Computed values

We ran HSE06+D3(BJ) on GaInS$_3$ (space group Cmc2$_1$, No. 36) (under uniaxial strain of -3% in the [100] direction, other dimensions fixed) and found that its calculated direct gap E$_g$,dir is 3.140 eV, its total energy per atom referenced to zero strain is 7.994 meV atom⁻¹ and its uniaxial stress (tension positive) is -4.096 GPa. Experiment gives unstrained GaInS3 (P61) a band gap of 2.73 eV (imaging spectroscopic ellipsometry).

We ran r²SCAN+D3(BJ)-ATM on Ba2CaAl2As4 (space group C2/m) and found that its ΔE$_f$ is -1.2 eV atom⁻¹.

We ran PBEsol on Au$_2$Zr$_3$Ti$_3$ (space group R32, No. 155) (constrained to the Ti$_3$Nb$_3$Au$_2$ lattice) and found that its N(E) within ~0.2 eV of E$_F$ is 0.897 states/eV per atom.

We ran PBEsol on Ag$_3$Zr$_2$ (space group P4/nmm, No. 129) and found that its N(E) within ~0.2 eV of E$_F$ is 0.630 states/eV per atom, its G$_{VRH}$ is 42.11 GPa, its isotropic Young's modulus in the Voigt–Reuss–Hill (VRH) scheme is 113.7 GPa, its single-crystal elastic constant C11 is 145.7 GPa, its single-crystal elastic constant C12 is 127.2 GPa and its single-crystal elastic constant C13 is 101.7 GPa.

We ran rSCAN on V (space group Im-3m, No. 229) and found that its N(E) within ~0.4 eV of E$_F$ is 1.615 states/eV per atom.

We ran BEEF-vdW on Sc$_2$TeS (space group R3m, No. 160) (remark: without LO-TO splitting) and found that its highest phonon wavenumber at q = 0 (without LO–TO splitting) is 316 cm-1.

We ran r²SCAN+D3(BJ) on AlTe (space group F-43m, No. 216) and found that its density is 3.809 g/cm^3, its ⟨d$_{NN}$⟩ is 2.797 angstrom, its length of lattice vector a is 6.460 angstrom and its minimum Al–neighbor distance d$_{min}$ is 2.797 angstrom.

When Cd$_2$SnNa$_2$Te$_4$ (space group C2/m, No. 12) is calculated with PBEsol, the average volume per atom is 31 A^3/atom.